DFT results

crystal	symmetry	functional	result	measured
K3PO2S2	Pnma	hybrid DFT (HSE06)	calculated E_g^dir 4.85 eV	-
K3Ta2AsS11	Cc	r2SCAN+rVV10	calculated E_g^dir 2.17 eV	optical gap = 2.21 eV (powder, electronic absorption spectroscopy)
SrICl	Pnma	hybrid DFT (HSE06)	calculated E_g^dir 4.79 eV; calculated band gap including spin-orbit coupling 4.57 eV	-
Rb2SiO3	Cmcm	hybrid DFT (HSE06)	calculated E_g^dir 5.40 eV	-
AgOCN	P21/m	hybrid DFT (HSE06)	calculated E_g^dir 4.61 eV	-
Ag2CdI4	I-4	hybrid DFT (HSE06)	calculated E_g^dir 2.88 eV	-
Li5SbS4	Cmc2_1	hybrid DFT (HSE06)	calculated E_g^dir 2.00 eV; calculated band gap including spin-orbit coupling 1.94 eV; density ρ 2.58 g/cm3; energy relative to the most stable decomposition products 54 meV per atom	-
YP12I3	P-1	hybrid DFT (HSE06)	calculated E_g^dir 1.05 eV; calculated band gap including spin-orbit coupling 1.05 eV	-
CsAgF4	I-4m2	hybrid DFT (HSE06)	calculated E_g^dir 4.26 eV	-
NaSbB6O12	P-3	hybrid DFT (HSE06)	calculated E_g^dir 6.77 eV	-
SrNb2O6	P-3	hybrid DFT (HSE06)	calculated E_g^dir 5.48 eV	SrNb2O6 (P21/c): band gap = 4.18 eV (powder, UV-vis diffuse reflectance absorption edge)
ZnSiSbAs	Cc	hybrid DFT (HSE06)	calculated E_g^dir 1.54 eV; calculated band gap including spin-orbit coupling 1.34 eV; density ρ 4.92 g/cm3; energy relative to the most stable decomposition products 42 meV per atom	-
double perovskite Ba2ScTaO6	-	hybrid DFT (HSE06)	calculated E_g^dir 4.68 eV	band gap = 4.66 eV (powder, diffuse reflectance)
normal spinel Mg2SnO4	Fd-3m	hybrid DFT (HSE06)	calculated E_g^dir 3.77 eV	-
NbSeCl	P-3m1	hybrid DFT (HSE06)	calculated E_g^dir 1.67 eV	-
TlCuZrSe3	Cmcm	hybrid DFT (HSE06)	calculated E_g^dir 1.09 eV	-